ordered InAs0.5Sb0.5 (P3m1, #156), under 4.5 GPa | optB88-vdW | mean atomic volume 31 Å³/atom
Ti2HgC2 (P4mm, #99), -1.5% uniaxial deformation along [110] | DFT-PBE | mean atomic volume 17 Å³/atom
HfZrSi2O8 (I-4m2), +1.6% biaxial strain in the (001) plane | PET-MAD-S 1.6 (machine-learned potential) | mean atomic volume 11 Å³/atom
ordered Sn0.5Si0.5 (Pmma, #51) | DFT-PBEsol | mean atomic volume 27 Å³/atom
Sr3HfTi2O9 (Cmmm), at 2 GPa | PET-MAD-S 1.6 (machine-learned potential) | mean atomic volume 12 Å³/atom
ordered Hf0.5Zr0.5S2 (C2/m, #12), (100) in-plane biaxial strain of +0.5% | PET-OMat-S+D3(BJ) (machine-learned potential) | mean atomic volume 22 Å³/atom
IrAl (P3m1, #156), (0001) in-plane biaxial strain of -3% | DFT-PBE | mean atomic volume 14 Å³/atom
L12 LuAl3 (Pm-3m, #221), (001) in-plane biaxial strain of -1% | PET-OMAD-S (machine-learned potential) | mean atomic volume 18 Å³/atom
Hf2Au3Al3 (Amm2, #38) | DFT-PBEsol | mean atomic volume 17 Å³/atom
MnGa2Se4 (manganese gallium selenide) (I-42m, #121), (001) in-plane biaxial strain of -0.8% | DFT-PBE | mean atomic volume 25 Å³/atom [observed: unstrained MnGa2Se4 (I-4): volume 24.76 Å³/atom (diffraction)]
wurtzite GaN (P63mc), at 9 GPa | DFT-PBE | mean atomic volume 11 Å³/atom [observed: GaN (P63mc) at ambient pressure: volume 11.52 Å³/atom (diffraction)]
ordered Zr0.5Ti0.5O2 (C2/m, #12), (010) in-plane biaxial strain of +0.75% | DFT-r2SCAN | mean atomic volume 13 Å³/atom
GaB5N6 (P-62m, #189) | rev-vdW-DF2 | mean atomic volume 10 Å³/atom
delafossite ScCuO2 (R-3m), at 3 GPa | DFT-r2SCAN | mean atomic volume 13 Å³/atom [observed: ScCuO2 (R-3m) at ambient pressure: volume 12.75 Å³/atom (diffraction)]
CuHgI4 (P-4m2, #115) | vdW-DF2 | mean atomic volume 41 Å³/atom
Ag3CuPd2Sn2 (Pm, #6) | PET-OMat-S (machine-learned potential) | mean atomic volume 17 Å³/atom
Ga2AsBi (P3m1, #156) | SevenNet-0 (machine-learned potential) | mean atomic volume 28 Å³/atom
ordered Ga0.5Al0.5Sb0.25As0.75 (R3m, #160), (11-20) in-plane biaxial strain of +1.5% | GFN1-xTB (tight binding) | mean atomic volume 24 Å³/atom
Al2O3 (aluminum oxide) (R-3, #148) | DFT-PBEsol | mean atomic volume 9 Å³/atom [observed: Al2O3 (R-3c): volume 8.48 Å³/atom (diffraction)]
SrPbHf2O6 (P4/mmm, #123) | MACE-MPA-0 (machine-learned potential) | mean atomic volume 14 Å³/atom
ferroelectric orthorhombic hafnia | DFT-PBE | mean atomic volume 11 Å³/atom [observed: HfO2 (P21/c): volume 11.53 Å³/atom (diffraction)]
SiC (silicon carbide) (P3m1, #156) | DFT-PBEsol | mean atomic volume 10 Å³/atom [observed: SiC (R3m): volume 10.33 Å³/atom (diffraction)]
Co3Cu3Cd2N2 (P-4m2, #115), (001) in-plane biaxial strain of +2.4% | DFT-r2SCAN (remark: doubtful) | mean atomic volume 12 Å³/atom
FeNbS4 (P-6m2, #187), ferromagnetic (10-10) planes stacked antiferromagnetically | PBE+D3(BJ) | mean atomic volume 17 Å³/atom
In2Te3 (indium(III) telluride) (Imm2, #44), +3% uniaxial deformation along [001] | PBE+D3(BJ) | mean atomic volume 36 Å³/atom [observed: unstrained In2Te3 (F-43m): volume 35.18 Å³/atom (diffraction)]
WMo2 (Fmmm, #69), (100) in-plane biaxial strain of +1% | rev-vdW-DF2 | mean atomic volume 16 Å³/atom
Zn3O4 (Fd-3m, #227) | DFT-PBEsol | mean atomic volume 11 Å³/atom
RhPtAl2 (P4/mmm, #123), (001) in-plane biaxial strain of -0.75% | DFT-PBEsol | mean atomic volume 14 Å³/atom
Fe7Co5Ni2 (P2/m, #10), -1% uniaxial deformation along [001] | EAM (force field) | mean atomic volume 11 Å³/atom
SrHfCu2Sb4 (P4mm, #99), under 6 GPa | PW91 | mean atomic volume 22 Å³/atom
LuTaO4 (lutetium tantalate) (P-4m2, #115), under 3 GPa | PET-OMat-S (machine-learned potential) | mean atomic volume 11 Å³/atom [observed: LuTaO4 (P2/c) at ambient pressure: volume 11.92 Å³/atom (diffraction)]
HfZr2Nb2O10 (R-3m, #166) | DFT-PBE | mean atomic volume 11 Å³/atom